Nb3CN2(010) surface (Amm2, no. 38), 4.6 Å thick film by r2SCAN -> calculated band gap 0.00 eV
Cu3RhCo2Al6 intermetallic (Cmmm, no. 65) by PET-OMat-S (machine-learned potential) -> volume 12.7 Å³/atom
GeSiN2O(010) surface (Cm, no. 8), 7.5 Å thick film by HSEsol -> calculated smallest direct gap 3.129 eV
HfTi2Co3Ge2Si (Pm, no. 6) by PBEsol -> mean distance from Ti to its 15 nearest neighbours 2.858 Å, mean distance from Hf to its 15 nearest neighbours 2.879 Å
CdSiS3 (P3m1, no. 156), ultrathin sheet, 1L by PBEsol+D3+SOC (remark: doubtful) -> work function 4.98 eV
PdNiGeSi(010) surface (Pmc2_1, no. 26), 6.1 Å thick film by PET-OMat-S (machine-learned potential) -> surface energy 1.31 J/m2
NbMo intermetallic (Cmmm, no. 65) by WC -> density of states within about 0.2 eV of the Fermi level 0.628 states/eV per atom, mean Fermi velocity 7.497 10⁵ m/s
WMo intermetallic (Imma, no. 74), (001) surface, 18.0 Å thick film by EAM (force field) -> surface energy 2.40 J/m2
tungsten nitride (WN) (P6_3mc, no. 186), (10-10) surface, 7.5 Å thick film by r2SCAN -> work function 4.33 eV; vs experiment: WN (phase not stated): work function = 5 eV (capacitor top electrode material)
aluminum gallium nitride (AlGa2N3) (Imm2, no. 44), (100) surface, 7.9 Å thick film by PBE -> ionization energy 5.56 eV
ZnO (P42/mnm) by LDA -> energy of formation -1.73 eV/atom; vs experiment: ZnO (zincite, P63mc): formation enthalpy = -348.3 kJ/mol (298 K)
chalcopyrite CuInSe2 (I-42d), (110) surface, 6.2 Å film by PBE+D4 -> ionization energy 5.14 eV; vs experiment: CuInSe2 (I-42d): ionisation energy = 5.65 eV (single crystal, (011) face, photoelectron spectroscopy)
CoCu intermetallic (P2/m, no. 10), (001) surface, 6.1 Å thick film by RPBE -> net moment 0.83 μB/atom
Al3P2Sb (I-4m2, no. 119) by PBEsol (remark: doubtful) -> static permittivity 11.8
CdAl4 intermetallic (R-3m, no. 166) by SevenNet-0 (machine-learned potential) -> shear modulus (Hill average) 12.34 GPa, Young's modulus (Hill average) 34.72 GPa, elastic constant C11 97.94 GPa, elastic constant C12 64.28 GPa, elastic constant C13 45.37 GPa, elastic constant C33 69.34 GPa
tungsten titanium molybdenum telluride (WTiMo2Te8) (Cm, no. 8), v_Te⁰ center (site 3 of 4), 24 atoms per supercell, pure elements as reference by rVV10 -> defect formation energy 2.85 eV
thallium gallium sulfide (TlGaS2) (P3m1, no. 156), ultrathin sheet, 1L by PBE+D3(BJ) -> mean distance to the nearest neighbour 2.484 Å, height between the outermost atoms 5.021 Å, lattice constant a 3.763 Å
titanium niobium carbide (TiNbC) (P3m1, no. 156), Ta_Nb center, substituted fraction x = 1/9 by PBE -> lattice constant a 3.085 Å, lattice constant c 4.937 Å, mean distance from the doped site to its 3 nearest neighbours 2.182 Å, change in volume per atom -0.034 %
SnBiSbTe4 (R3m, no. 160) by rev-vdW-DF2 (remark: doubtful: the gap is so narrow that the bands may be inverted) -> mean electron mass 0.11 m_e
B1 InN(110) surface, 21.4 Å thick film by PBEsol -> density of states within about 0.2 eV of the Fermi level 0.092 states/eV per atom
titanium iron boride (TiFeB2) (Pmn2_1, no. 31), (110) surface, 8.0 Å thick film by SevenNet-l3i5 (machine-learned potential) (remark: not the ground state) -> surface energy 2.50 J/m2
tantalum nitride (TaN), slab model of the (11-20) surface, around 10 Å in thickness by SCAN -> density of states within about 0.2 eV of the Fermi level 0.402 states/eV per atom
BaSrSi4 (C2221), (110) surface, 20.0 Å film by r2SCAN (remark: doubtful: the gap is so narrow that the bands may be crossed or inverted) -> calculated band gap 0.05 eV
AlNbN2 (R-3m), (11-20) surface, 5.7 Å film by LDA -> density of states within about 0.2 eV of the Fermi level 0.460 states/eV per atom